DFT results

In4(P2S6)3 (space group P21/c) was studied in PBE0, where its calculated band gap equals 3.26 eV.
Mg48Si34O85(OH)62 (space group Pm) was studied in PBE0, where its V/N equals 10.1 Å3/atom.
Within r2SCAN+D3, NaV2O4 (space group C2/c) is found to have a site-resolved spin magnetic moment of V of 1.15 Bohr magnetons.
orthorhombic osmium diboride was studied in PBE+D3, where its V/N equals 9.0 Å3/atom. Experimentally, OsB2 (Pmmn) has a volume of 9.18 Å³/atom (diffraction).
manganese(II) metasilicate clinopyroxene was studied in MS2, where its bulk modulus B0 equals 93 GPa. When it is measured, the bulk modulus is 102 GPa (clinopyroxene P21/c).
monoclinic samarium orthoniobate was studied in r2SCAN+rVV10, where its static relative permittivity equals 19.6. In the lab, it shows a static permittivity of 18.8 (ceramic, microwave frequency (GHz)).
Within G0W0 from PBE, thallium vanadium sulfide (space group I-43m) (at the r2SCAN+rVV10 geometry) is found to have a calculated band gap of 2.93 eV. In the lab, it shows an optical gap of 1.8 eV (optical transmittance edge).
BaCuB2O5 (space group C2) was studied in B3LYP, where its ΔEf equals -2.48 eV per atom.
Within vdW-DF-cx, rocksalt strontium monotelluride (space group Fm-3m) is found to have a bulk modulus B0 of 36 GPa. As measured, SrTe (Fm-3m) has a bulk modulus of 40 GPa.
Within RPBE, Be2(BO3)(OH) (space group Pbca) is found to have a high-frequency dielectric constant of 2.55.
Within vdW-DF-cx, LaB6 (space group Pm-3m) is found to have a lattice parameter a of 4.147 Å. Experimentally, LaB6 (Pm-3m) has a = 4.153 Å (cubic hexaboride, 10 K, neutron powder diffraction).
FeGe(OH)6 (space group P1) was studied in r2SCAN+D4, where its V/N equals 7.5 Å3/atom.
RbOs2O6 (space group Fd-3m) was studied in revPBE, where its net magnetization equals 0.00 μB per atom.
dithallium telluride (space group C2/c) was studied in vdW-DF3-opt2, where its ΔEf equals -0.27 eV per atom. Measurements on it find a formation enthalpy of -92 kJ/mol (298 K).
Within B3LYP, NaAsS2 (space group P21/c) (at the r2SCAN geometry) (remark: it relaxed far from the starting structure) is found to have a calculated band gap of 2.47 eV. As measured, it has a band gap of 2.23 eV.
Within rVV10, Pb5Ge3O11 (space group P3) is found to have a lattice parameter a of 10.349 Å and a unit-cell parameter c of 10.835 Å. As measured, it has a = 10.19, c = 10.624 Å (ferroelectric, trigonal P3).
BaV6O11 (space group P63/mmc) was studied in DFT-PBE, where its elastic stiffness constant C33 equals 265 GPa, its elastic stiffness constant C44 equals 87.9 GPa and its elastic stiffness constant C66 equals 93.3 GPa.
Tl2TeI6 (space group P21/c) was studied in r2SCAN0, where its calculated minimum vertical gap between the valence and conduction bands equals 3.15 eV. In the lab, it shows an optical gap of 1.47 eV (optical).
2H-tungsten(IV) selenide (space group P63/mmc) was studied in DFT-HSE06, where its V/N equals 23.6 Å3/atom. Experiment gives it a volume of 20.26 Å³/atom (diffraction).
Within revPBE+D3, CeAl2 (space group Fd-3m) is found to have a V/N of 19.8 Å3/atom. In experiments on it, the volume is 21.74 Å³/atom (diffraction).
Within PBE+D3, chalcopyrite zinc silicon diarsenide (remark: of the electrons alone, at long wavelengths) is found to have a refractive index of 3.56 and a birefringence of 0.0416. Experiment gives it a refractive index of 3.1 (experimental value quoted from a compilation).
Within vdW-DF2, caesium silver bismuth chloride double perovskite is found to have a lattice parameter a of 11.106 Å. Experimentally, it has a = 10.777 Å (double perovskite).
tetragonal tungsten silicide (space group I4/mmm) was studied in vdW-DF-cx, where its bulk modulus B0 equals 228 GPa. Experiment gives it a bulk modulus of 222 GPa.
rocksalt ytterbium monophosphide was studied in RPBE, where its elastic stiffness constant C33 equals 147 GPa, its elastic stiffness constant C44 equals 23.8 GPa and its elastic stiffness constant C66 equals 23.8 GPa. Experimentally, it has a C44 of 62 GPa (NaCl structure, single crystal, Brillouin scattering).
Within MS2, orthorhombic heptachromium tricarbide is found to have a lattice parameter a of 4.479 Å, a lattice constant b of 6.920 Å and a unit-cell parameter c of 11.932 Å. Measurements on it find a = 4.526, b = 7.01, c = 12.142 Å (diffraction, on the paper's own axes).
Within DFT-HSE06, NbAu2 (space group P6/mmm) is found to have a V/N of 17.1 Å3/atom. Experiment gives it a volume of 16.89 Å³/atom (diffraction).
cubic indium sesquioxide (at the r2SCAN geometry) was studied in r2SCAN with spin-orbit coupling, by independent particles and with the shift to HSE06's gap, at long wavelengths, where its refractive index equals 1.99 and its birefringence equals 0.000. As measured, it has a refractive index of 1.95 (at 1250 nm).
Within HSE06+D3, Cd2SiO4 (space group Fddd) is found to have a V/N of 12.3 Å3/atom.
TlHgCl3 (space group Pnma) was studied in DFT-PBE (remark: it relaxed far from the starting structure), where its lattice parameter a equals 10.109 Å, its lattice constant b equals 4.541 Å and its unit-cell parameter c equals 14.307 Å. In the lab, it shows a = 9.16, b = 4.355, c = 14.04 Å (powder X-ray diffraction, on the paper's own axes).
diindium tritelluride (space group Imm2) was studied in BEEF-vdW, with its ensemble's spread, where its ΔEf equals -0.31 eV per atom. As measured, In2Te3 (F-43m) has a formation enthalpy of -47.4 kcal/mol (298 K, combustion calorimetry).
palladium thiophosphate (space group P-3m1) was studied in BEEF-vdW, where its ΔEf equals -0.32 eV per atom.
otavite (CdCO3) (space group R-3c) was studied in PBE+D3, where its elastic stiffness constant C33 equals 97.4 GPa, its elastic stiffness constant C44 equals 33.3 GPa and its elastic stiffness constant C66 equals 43.0 GPa.